| compound | space group | system | functional | remark | top optical phonon [cm-1] | experiment |
|---|---|---|---|---|---|---|
| orthorhombic-II zirconium(IV) oxide | - | - | r2SCAN meta-GGA | without LO-TO splitting | 691 | ZrO2 (monoclinic, P21/c): highest zone-centre phonon = 753 cm⁻¹ (powder, Raman spectroscopy) |
| Fe2Sr2OSe2F2 | I4/mmm, tetragonal | pressure: 4 GPa | r2SCAN meta-GGA | without LO-TO splitting | 488 | - |
| Ta5Pd2 | I4/mmm | +0.8% biaxial strain in the (001) plane | EAM (force field) | without LO-TO splitting | 156 | - |
| PtSnSe4 | P2/m, monoclinic | - | GGA-PBEsol | without LO-TO splitting | 212 | - |
| LiNbO2 | P63/mmc | -1% uniaxial strain along [11-20] | r2SCAN meta-GGA | without LO-TO splitting | 720 | - |
| Ta3Mo3Pt2 | R32 | - | SevenNet-l3i5 (machine-learned potential) | without LO-TO splitting | 236 | - |
| ScCuCl4 | I-4, tetragonal | - | HSE06 hybrid DFT | without LO-TO splitting | 372 | - |
| Fe2CaS4 | I4/m, tetragonal | - | GGA-PBEsol | without LO-TO splitting | 424 | - |
| ZnCd3O4 | P-43m, cubic | (110) biaxial strain, ε∥ = +1%, ε⊥ = 0 | WC | without LO-TO splitting | 486 | - |
| Ga4AsBi3 | P-43m, cubic | - | SevenNet-0 (machine-learned potential) | without LO-TO splitting | 179 | - |
| Mo3W | Immm, orthorhombic | in the TiMo3 lattice | r2SCAN meta-GGA | without LO-TO splitting | 271 | - |
| Na2TaBiO6 | R3 | +1.6% biaxial strain in the (0001) plane, other dimensions held | r2SCAN meta-GGA | without LO-TO splitting | 801 | - |
| Rh5Nb | Cmmm, orthorhombic | biaxially strained by +2.4% in the (001) plane | PET-OMAD-S (machine-learned potential) | without LO-TO splitting | 224 | - |
| silver metaborate | C2/c, monoclinic | - | HSE06+D3 | without LO-TO splitting | 1271 | - |
| HfRu4Pt | F-43m | - | r2SCAN meta-GGA | without LO-TO splitting | 313 | - |
| Li3Cl2At | Imm2 | -2.4% biaxial strain in the (001) plane | r2SCAN meta-GGA | without LO-TO splitting | 387 | - |